Calculated properties

DFT (PBEsol) run on CoV2Se4 (C2/m) finished: unit-cell edge length a = 12.46 angstrom, b = 3.327 angstrom, cell parameter along the c axis = 6.018 angstrom, calculated density = 7.072 g/cm3, average nearest-neighbor distance = 2.393 angstrom, lattice angle β of the conventional cell = 116.2 degrees
r2SCAN+rVV10 run on GaGe2SbTe5 (#156), substitutional Sn on the Sb site (Sn_Sb), 1 in every 4 substituted finished: density of states within about 0.4 eV of the Fermi energy = 0.323 states/eV per atom
DFT (PBEsol) run on MgPt2Al(001) surface (#4), d_slab = 14.9 Å finished: E_vac − E_F = 4.06 eV
DFT (r2SCAN) run on α′-Ag3In (Pm-3m), Mg substituting for Ag, 1 in 24 finished: average distance from the impurity site to the 12 nearest atoms = 2.970 angstrom, lattice volume change on a per-atom basis = 0.373 %
HSE06+D4 run on In3PSb2 (Pmm2) finished: computed energy gap = 0.15 eV
vdW-DF-cx run on MoCr2Si6 (C222), (001) surface, 6.4 Å film (remark: doubtful) finished: E_vac − E_F = 4.49 eV
DFT (PBEsol) run on ordered Al0.75Ga0.25N (#6) finished: computed energy gap = 3.50 eV [experiment: Al0.75Ga0.25N (alloy, wurtzite, P63mc): band gap 5.25 eV (film, 300 K, deep-UV photoluminescence)]
PBE+D3(BJ) run on CdZnSSe (#160), substitutional Al on the Zn site (Al_Zn), 1 in every 7 substituted (remark: doubtful: it includes the strain energy of another functional's geometry) finished: substitution energy = 0.44 eV
HSE03 run on Ga5P3As2 (R3m), (11-20) surface, 5.9 Å film finished: EA = 4.71 eV
HSE06@PBE run on InAlO3 (R32), N substituting for O (4-fold site), 16.7% N (remark: doubtful) finished: computed largest spacing between adjacent energy levels near the Fermi level = 1.680 eV
hybrid DFT (HSE06) run on indium(III) nitride, film, in (110) orientation,, about 8 Å thick, with gallium in place of the outermost indium finished: computed energy gap = 0.00 eV
DFT (PBEsol) run on GaAl11 (#38), neutral Ga-on-Al antisite defect (Ga_Al) (site 8 of 8), supercell of 36 atoms finished: mean radial displacement of the defect's first coordination shell (positive outward) = 0.009 angstrom, maximum displacement of a host atom from its unrelaxed position = 0.011 angstrom
DFT (PBEsol) run on InGa3Al2N6 (#8), neutral missing Al atom (V_Al) (site 1 of 2), 36-atom host supercell, chemical potentials taken from the elemental phases finished: formation enthalpy = 9.13 eV
DFT (r2SCAN) run on MoCrC2 (P63/mmc) finished: density of states within about 0.4 eV of the Fermi energy = 0.360 states/eV per atom
DFT (PBE) run on GeSiCSn (R3m), (11-20) surface, 5.6 Å film (remark: doubtful: it includes the strain energy of another functional's geometry) finished: surface energy per unit area = 1.07 J/m²
DFT (PBEsol) run on ScIn3O6 (#7) (remark: doubtful) finished: hole effective mass (harmonic mean over directions) = 1.721 m0
PW91 run on beta-gallium(III) oxide(100) surface (#12), d_slab = 17.9 Å finished: EA = 4.81 eV [experiment: electron affinity 4 eV (single crystal, (100) face, photoemission spectroscopy)]
MACE-MPA-0 (machine-learned potential) run on MoGeSi (#107) finished: modulus of rigidity (Hill average) = 143.7 GPa, E_VRH = 344.2 GPa, stiffness matrix element C11 = 381.8 GPa, stiffness matrix element C12 = 116.4 GPa, stiffness matrix element C13 = 84.63 GPa, stiffness matrix element C33 = 372.1 GPa
DFT (PBE) run on Sr2PbO4-type cadmium orthostannate(010) surface, d_slab = 10.1 Å finished: E_vac − E_VBM = 5.90 eV
DFT (PBE) run on CsCl-type MgRh (remark: doubtful: it includes the strain energy of another functional's geometry) finished: enthalpy of formation = -0.33 eV/atom
DFT (PBE) run on LiMnS2 (R-3m), (11-20) surface, 7.0 Å film (remark: not the ground state) finished: maximum local spin moment = 3.901 Bohr magnetons
MS2 run on lithium aluminum oxide (#33), substitutional Cd on the Li site (Cd_Li), 1 in every 8 substituted finished: computed largest spacing between adjacent energy levels near the Fermi level = 3.760 eV, computed energy gap between occupied and unoccupied states = 0.000 eV
DFT (PBEsol) run on TiNbO4 (Imm2), (100) surface, 7.8 Å film finished: E_vac − E_F = 3.39 eV
PET-OMAD-S (machine-learned potential) run on 1T-PtSe2 (P-3m1), sheet, 1 layer (remark: doubtful: it includes the strain energy of another functional's geometry) finished: enthalpy of formation = -0.37 eV/atom